[rVV10] Zr2Sn2S7Se (Pm): lowest optical phonon frequency at Γ (imaginary shown as negative) = 35.05 cm-1
[DFT (LDA)] Heusler MnCo2Si (Fm-3m), Pd substituting for Co, 1 in 16: electronic density of states near the Fermi level (within about 0.4 eV) = 0.585 states/eV per atom, spin polarization near the Fermi level = 0.78 %, net spin magnetisation per cell = 40.69 Bohr magnetons, maximum spin magnetic moment on a single atom = 2.986 Bohr magnetons
[PBEsol+DMFT] Ti2Cr2CN3 (R-3m), neutral C-on-N antisite (next to 6 Ti), 32-atom cell: largest long-lived d-shell local moment in the paramagnetic state = 2.247 Bohr magnetons, instantaneous d-shell moment (maximum over sites) = 2.739 Bohr magnetons
[DFT (PBEsol)] BaCu2Se2 (Pnma, No. 62): volume = 21 Å³/atom [measured: volume = 21.78 Å³/atom (diffraction)]
[hybrid DFT (HSE06)] F5Fr4Tl (I4, No. 79), Cl(F) center (5-fold site), substituted fraction x = 1/15: a-axis length = 9.768 Å, cell length c = 6.232 Å, mean distance between the dopant and the closest atom = 2.818 Å, volumetric strain based on volume per atom = 3.435 %
[r2SCAN+D3(BJ)-ATM] CaF2 (P-62m), neutral F vacancy (4-fold site), 54-atom cell: calculated widest band gap in the vicinity of the Fermi level = 6.075 eV, calculated gap between the highest occupied and lowest unoccupied levels = 1.502 eV [measured: undoped CaF2 (Fm-3m): band gap = 11.92 eV]
[DFT (r2SCAN)] scheelite-type zirconium germanate, Gd(Zr) center, substituted fraction x = 1/4: calculated widest band gap in the vicinity of the Fermi level = 4.371 eV, calculated gap between the highest occupied and lowest unoccupied levels = 0.000 eV
[hybrid DFT (HSE06)] Co6Cu2Nb3Ta (Cm, No. 8), neutral Ta(Nb) center (next to 10 Co, 2 Cu, 3 Nb and 1 Ta), relative to the pure elements, supercell of 36 atoms (remark: doubtful: it includes the strain energy of another functional's geometry): formation energy E_f = -0.4 eV
[HISS] CdSb2Sr2 (Cmc21, No. 36), (100) slab, 9.5 Å thick film: calculated band-gap energy = 1.2 eV
[hybrid DFT (HSE06)] ilmenite-type calcium stannate, (10-11) slab, 4.5 Å thick film: valence band maximum below the vacuum level = 5.5 eV [measured: CaSnO3 (Pnma): ionisation energy = 8.305 eV (film, 12 nm, in situ UPS)]
[hybrid DFT (HSE06)] AgMnInTe3 (P1), neutral Ag vacancy, 36-atom cell, from the pure elements (remark: doubtful: it includes the strain energy of another functional's geometry): formation energy E_f = 1.3 eV
[DFT (r2SCAN)] Nb2S (P4/nmm, No. 129), (100) slab, 5.0 Å thick film: calculated band-gap energy = 0.0 eV
[r2SCANh] RbUO3 (Pm-3m), Tl substituting for Rb, 1 in 7 (remark: doubtful): calculated widest band gap in the vicinity of the Fermi level = 2.586 eV
[hybrid DFT (HSE06)] Al3Ir2PdZr3, (10-10)-oriented slab, ~12 Å thick, indexed on the ordered crystal's axes: electronic density of states near the Fermi level (within about 0.2 eV) = 0.511 states/eV per atom
[DFT (r2SCAN)] AuRbTe (P63/mmc, No. 194), Ba(Rb) center, substituted fraction x = 1/8 (remark: doubtful): substitution energy = -0.8 eV
[DFT (LDA)] AsGa5N2P2 (Imm2, No. 44), (100) slab, 7.3 Å thick film: valence band maximum below the vacuum level = 4.8 eV